DFT results

When Co2Pt5Ni3 (#12) (+0.8% biaxial strain in the (001) plane) is calculated with r²SCAN, the calculated band gap is 0.00 eV. When HfPd6Al (#65) (P4/mmm order) is calculated with GGA-PBEsol, the calculated band gap is 0.00 eV. When PbBeZn2Se4 (#156) is calculated with GGA-PBEsol, the calculated band gap is 0.29 eV. We ran r2SCAN+D3(BJ) on C11H7N (#4) (+0.75% biaxial strain in the (001) plane) and found that its calculated band gap is 2.76 eV. When Au8AgSn2 (#12) (-1.5% uniaxial strain along [100], other dimensions held) is calculated with SG4, the calculated band gap is 0.00 eV. When MnFeCo20Pt2 (Amm2) is calculated with GGA-PBEsol, the calculated band gap is 0.00 eV. We ran HSE on ZnB2O4 (I4/m) and found that its calculated band gap is 5.43 eV. When C3H5NS2 (#2) (at 1.5 GPa) is calculated with HSE06+D3, the calculated band gap is 3.78 eV. When Nb2Ta2SSe7 (#156) is calculated with optB88-vdW, the calculated band gap is 0.00 eV. When Fr3KBr4 (#65) is calculated with HSE, the calculated band gap is 4.92 eV. We ran HSE on Mn4Pt4Ni (#139) (remark: not the ground state) and found that its calculated band gap is 0.00 eV. When Sr2LuInTe4 (#10) is calculated with HSE12s, the calculated band gap is 0.27 eV. We ran WC+U on Lu2CrAlO6 (#123) (remark: not the ground state) and found that its calculated band gap is 1.84 eV. When KLiCdO2 (#12) is calculated with HSE, the calculated band gap is 2.63 eV. When LiH3O2 (C2/m) (+1.5% biaxial strain in the (001) plane) is calculated with r2SCANh, the calculated band gap is 6.42 eV. We ran DFT-LDA on Co4Pt (I4/m) (spins parallel) and found that its calculated band gap is 0.00 eV. We ran HSE on Ca4Ir4Ga2SiGe (#107) and found that its calculated band gap is 0.00 eV. When MgCdZn4S6 (#8) is calculated with vdW-DF-C09, the calculated band gap is 2.18 eV. When BaCaSnO4 (Cmc21) is calculated with HSE, the calculated band gap is 4.25 eV. We ran HISS on S (I4/mmm) (at 3 GPa) and found that its calculated band gap is 0.00 eV. In the lab, S (native sulfur, Fddd) at ambient pressure shows a band gap of 2.6 eV (approximate). When Sr2HfNiO6 (#225) is calculated with HSE, the calculated band gap is 2.15 eV. We ran rSCAN on TaW6Ru (P4/mmm) and found that its calculated band gap is 0.00 eV. When La3MnAlS7 (#173) (spins alternating (0001) planes) is calculated with HSE, the calculated band gap is 3.01 eV. When HfSnSe4 (#164) (+2% biaxial strain in the (0001) plane, other dimensions held) is calculated with PBE0, the calculated band gap is 1.81 eV. We ran HSE on chalcopyrite MgSiP2 and found that its calculated band gap is 1.99 eV. In experiments on it, the band gap is 2.2 eV. When a two-dimensional (2D) nanosheet of WSeTe is calculated with r2SCAN+rVV10, the calculated band gap is 0.00 eV. We ran HSE on Ta4Pd (#87) (at 2.5 GPa) and found that its calculated band gap is 0.00 eV. We ran GW (G₀W₀@r2SCAN) on Na6Si2O7 (#13) (+2% biaxial strain in the (001) plane, other dimensions held) and found that its calculated band gap is 5.91 eV. When 2H-YCuO2 (#194) (+1.2% biaxial strain in the (10-10) plane) is calculated with HSE, the calculated band gap is 4.00 eV. In the lab, unstrained YCuO2 (phase not stated) shows an optical gap of 3.5 eV. When BaFeCoP2 (I-4m2) is calculated with HSE, the calculated band gap is 0.00 eV. When Ag2Cr2SnS6 (C2/c) is calculated with r²SCAN, the calculated band gap is 1.27 eV. We ran HSE on CuFePb (#129) and found that its calculated band gap is 0.00 eV.